formula & space group & system & measured & theory & remark & calculated band gap [eV] \\
\hline
orthorhombic Ag$_2$SO$_4$ & - & - & band gap 3.86 eV (orthorhombic, powder, 300 K, UV-vis-NIR diffuse reflectance) & PBE+D3 & - & 1.18 \\
B1 Fe1 O4 Pb1 & Pnma & - & - & BEEF-vdW & - & 0.70 \\
tetragonal BaMoO$_4$ & - & - & optical gap 4.5 eV (scheelite, powder, ball-milled 5 h at 500 rpm, crystallite size 24 nm, UV-Vis absorption) & r²SCAN & - & 4.51 \\
CdCl2-type FeCl$_2$ & - & - & - & r2SCAN+U+rVV10 & - & 2.59 \\
wurtzite BeO & P63mc & on the r2SCAN structure & band gap 10.6 eV & an optimally tuned hybrid & - & 11.45 \\
Br1 In1 Sb2 Se4 & C2/m & based on the r²SCAN-rVV10 crystal structure & band gap 1.35 eV (UV-vis diffuse reflectance) & LAK & - & 1.46 \\
Ag1 Te2 Tl1 & I$\bar{4}$m2 & based on the r²SCAN-rVV10 crystal structure & Ag1 Te2 Tl1 (phase not stated): band gap 0.6 eV & mTASK & - & 0.00 \\
rocksalt BaS & - & based on the r²SCAN-rVV10 crystal structure & band gap 3.78 eV & HISS & - & 3.47 \\
Tb4GaSbS9 & Aea2 & - & band gap 2.44 eV (orthorhombic) & r2SCANh & 4f levels left out & 3.18 \\
MnTiO$_3$-I & - & - & - & r²SCAN & - & 1.91 \\
O1 U1 & Fm$\bar{3}$m & - & - & B3LYP & - & 0.00 \\
NaCl-type KBr & - & - & band gap 7.3 eV (300 K) & B3LYP & - & 5.72 \\
orthorhombic LaRhO$_3$ & - & - & band gap 1.6 eV & HSEsol & - & 2.13 \\
Cl2 Nb1 S2 & C2/m & based on the r²SCAN-rVV10 crystal structure & band gap 1.89 eV (single crystal, 298 K, indirect, optical absorption) & G0W0 from r2SCAN & - & 2.83 \\
YAB (YAl3(BO3)4) & R32 & - & optical gap 7.29 eV (vacuum-ultraviolet transmission cutoff) & HSE06 & - & 7.40 \\
Al5 Er3 O12 & Ia$\bar{3}$d & - & - & revTPSS & 4f levels left out & 4.72 \\